Nb in Im-3m, at 4 GPa | SCAN | cell volume per atom 17 Å^3/atom [measured: Nb (Im-3m) at ambient pressure: volume = 18.56 Å³/atom (diffraction)]
FeNiP2I2 in Pm, no. 6, under 6 GPa | DFT-PBEsol | density of states N(E) averaged over approximately E_F ± 0.2 eV 0.549 states/eV per atom
ZrS2 (zirconium(IV) sulfide), atomically thin sheet, uniaxially strained by +1.5% along a shortest lattice vector, transverse dimensions unchanged | DFT (LDA) | elastic strain energy 2.211 meV per atom | in-plane uniaxial stress (+ tensile, − compressive) 1.238 N/m
BiTaTe4 in P-6m2, no. 187 | DFT (LDA) | density of states N(E) averaged over approximately E_F ± 0.2 eV 0.865 states/eV per atom